Calculated properties

Calculations on NbSe2 (P63/mmc, no. 194) with PBE+D3(BJ) yield a V/N of 21 A^3/atom. Measurements on it find a volume of 21.44 Å³/atom (diffraction).
With GGA-PBEsol, we obtain for a Ga-on-Zn substitution (site 4 of 4) in Zn4BeSeTe4 (Cm, no. 8) (substituted fraction x = 1/12) an energy of substitution of 1.2 eV.